{"compound": "LaGdV2O8", "space_group": "I-4m2", "method": "GGA-PBE", "mean electron effective mass [m_e]": 1.17}
{"compound": "corundum-type In2O3", "space_group": "R-3c", "system": "-1% biaxial strain in the (0001) plane", "method": "GGA-PBEsol", "computed smallest direct gap [eV]": 1.230, "observed": "unstrained In2O3 (Ia-3): band gap 2.61 eV"}
{"compound": "CaMgOS", "space_group": "R3m", "system": "under 5 GPa pressure", "method": "HSE06@PBE", "computed smallest direct gap [eV]": 3.425}
{"compound": "Sc2GeSb2Se7", "space_group": "P-3m1", "system": "-1.5% isotropic strain within the (0001) plane", "method": "rev-vdW-DF2", "remark": "doubtful", "hole mass (harmonic mean over directions) [m_e]": 0.577}
{"compound": "Sr2HfTiO6", "space_group": "P4mm", "system": "+1.5% isotropic strain within the (001) plane", "method": "GGA-PBEsol", "strain normal to the (001) plane [%]": -1.036}
{"compound": "KBiCl4", "system": "sheet", "method": "GGA-PBE", "ionization energy [eV]": 7.41}
{"compound": "hcp Ni", "space_group": "P63/mmc", "system": "spins ferromagnetic", "method": "vdW-DF-cx", "net magnetic moment [μB/atom]": 0.64, "observed": "Ni (fcc, Fm-3m): saturation moment per atom 0.606 μB (0 K)"}
{"compound": "CsPbClBr2", "space_group": "P4/mmm", "system": "-3% strain applied along the [100] axis", "method": "PET-OMAD-S (machine-learned potential)", "energy relative to the unstrained cell [meV/atom]": 6.314, "uniaxial stress, positive in tension [GPa]": -1.818}
{"compound": "Mo3SnTe8", "system": "2D form, strained +2.4% along both in-plane axes", "method": "PBE+D3(BJ)", "mean distance to the nearest neighbour [Å]": 2.784, "height between the outermost atoms [Å]": 10.99, "shortest distance from Sn to its first shell of neighbours [Å]": 2.951, "longest distance from Sn to its first shell of neighbours [Å]": 3.587}
{"compound": "ordered Mg0.375Zn0.625Te", "space_group": "Pm", "method": "MACE-MPA-0 (machine-learned potential)", "formation energy [eV/atom]": -0.64}
{"compound": "Pb2ZrTiO6", "space_group": "P4mm", "method": "PBE+U", "volume [Å³/atom]": 14.2}
{"compound": "CrP", "space_group": "P63/mmc", "system": "starting from the NiAs-type structure", "method": "GGA-PBE", "remark": "doubtful: it includes the strain energy of another functional's geometry", "energy relative to the Pnma structure [meV/atom]": 45.43}
{"compound": "MoS2", "system": "2D form", "method": "GLLB-SC", "mean electron effective mass [m_e]": 0.42}
{"compound": "Heusler LuAu2In", "method": "r²SCAN", "lattice constant a [Å]": 6.870, "density [g/cm³]": 14.01, "mean distance to the nearest neighbour [Å]": 2.975, "shortest distance from Au to its first shell of neighbours [Å]": 2.975, "longest distance from Au to its first shell of neighbours [Å]": 2.975, "observed": "a = 6.822 Å (Heusler type, 298 K, cubic cell doubled relative to CsCl cell)"}
{"compound": "CoNi3Si8", "space_group": "C2/m", "method": "GFN1-xTB (tight binding)", "volume [Å³/atom]": 14.5}
{"compound": "anatase (TiO2)", "system": "-2% strain applied along the [110] axis", "method": "GGA-PBEsol", "computed smallest direct gap [eV]": 2.478, "observed": "unstrained TiO2 (anatase, I41/amd): smallest direct gap 3.98 eV (experiment quoted from earlier work)"}